Calculated properties

C₆H₁₀N₂₂O₄ in P-1, triclinic | HSE06+D3(BJ) | calculated minimum direct band gap: 4.173 eV
C₄H₁₂Br₄FeP in F-43m, cubic | r2SCAN+D3(BJ) (remark: without LO-TO splitting) | highest-frequency Γ mode without LO–TO splitting: 3135 1/cm
Ga₂Al₄AsP₅ in P3m1, trigonal | PBEsol | hole conductivity effective mass (directional harmonic mean): 0.328 m0 | G_H: 46.73 GPa | VRH Young's modulus: 118.2 GPa | C11: 154.6 GPa | C12: 52.46 GPa
SrCuGe in P6₃/mmc, hexagonal | PBEsol | formation energy: -0.42 eV/atom
C₁₇H₁₀N₅O₈S₄ in P-1, triclinic | LDA (remark: doubtful) | hole conductivity effective mass (directional harmonic mean): 2.987 m0
B₃Al₅As₃Bi₅ in R3m, rhombohedral | HSE06 | calculated E_gap: 0.00 eV
post-perovskite Fe₂O₃ in Cmcm, orthorhombic, -0.8% biaxial strain in the (001) plane | PBEsol (remark: doubtful) | total energy per atom referenced to zero strain: 1.554 meV per atom | direction-averaged in-plane stress σ_ip (positive for tension): -3.607 GPa
TiV₂NbO₈ in P2/m, monoclinic | r2SCAN | average volume per atom: 10.6 Å3/atom
SrPbGe₂O₆ in Fm-3m, cubic, +0.75% uniaxial strain along [111] | LDA | average volume per atom: 11.1 Å3/atom
ordered GeS₀.₅Se₀.₅ in Pmn2₁, orthorhombic, +1.6% biaxial strain in the (010) plane, other dimensions held | GW (G0W0 from PBE) | calculated minimum direct band gap: 1.671 eV [experimental value: unstrained GeS0.5Se0.5 (alloy, Pnma): smallest direct gap 1.38 eV (polarised absorption and photoreflectance)]
HfReSe₃Te in Pm, monoclinic | rVV10 | formation energy: -0.49 eV/atom
C₁₀H₁₀Cl₄N₂Pt in C2/m, monoclinic, at 3 GPa | r2SCAN+D3(BJ)-ATM+SOC | calculated minimum direct band gap: 0.896 eV
TaRh₃Co₃Al in Amm2, orthorhombic, +2.25% shear strain between [001] and [010] | MACE-MPA-0 (machine-learned potential) | total energy per atom referenced to zero strain: 1.704 meV per atom | tangential stress: 1.808 GPa
InGaP2 in P3m1, +1.5% biaxial strain in the (0001) plane | PBEsol | average electron effective mass: 0.08 m0 [experimental value: InGaP2 (alloy, F-43m): electron mass 0.092 m_e (film, optically detected cyclotron resonance)]
HI₃ in P2₁/m, monoclinic | rev-vdW-DF2 | calculated E_gap: 0.41 eV
SrAuP in P6₃/mmc, hexagonal | WC | average volume per atom: 22.7 Å3/atom
Ti₃Co₂Cu₂ in I4/mmm, tetragonal | PBEsol (remark: doubtful) | magnetic moment: 0.10 μB/atom
TiBi in P2₁3, cubic, on the lattice of ZrBi | HSE06 | Poisson's ratio from the Hill-averaged bulk and shear moduli: 0.375 | longitudinal acoustic velocity (polycrystalline average): 2.779 km/s | S-wave velocity of the polycrystalline material: 1.243 km/s | Debye temperature Θ_D from the average sound velocity: 144.5 K
InAl₄Sb₂As₃ in I-4m2, tetragonal | LDA | G_H: 35.06 GPa | VRH Young's modulus: 88.76 GPa | C11: 117.2 GPa | C12: 25.80 GPa | C13: 47.13 GPa
Ti₂InTe₄ in P2/m, monoclinic, on the lattice of Zr2InTe4 | r2SCAN | bulk modulus: 18 GPa
Mo₃Ag in Pm-3n, cubic | PET-OMAD-S (machine-learned potential) | longitudinal acoustic velocity (polycrystalline average): 5.638 km/s | S-wave velocity of the polycrystalline material: 2.661 km/s | Debye temperature Θ_D from the average sound velocity: 358.1 K
WCl₃ in Pm-3m, cubic | PBEsol+SOC (remark: doubtful: a missing or small moment may come from starting with too little spin, or none) | electronic density of states near the Fermi level (within about 0.2 eV): 0.926 states/eV per atom
In2CrO6 in I-42m | PBEsol | average volume per atom: 12.2 Å3/atom
CoCuAs in F-43m | optPBE-vdW | electronic density of states near the Fermi level (within about 0.2 eV): 0.953 states/eV per atom | average Fermi velocity: 3.996 10⁵ m/s | G_H: 25.55 GPa | VRH Young's modulus: 71.85 GPa | C11: 145.6 GPa | C12: 118.1 GPa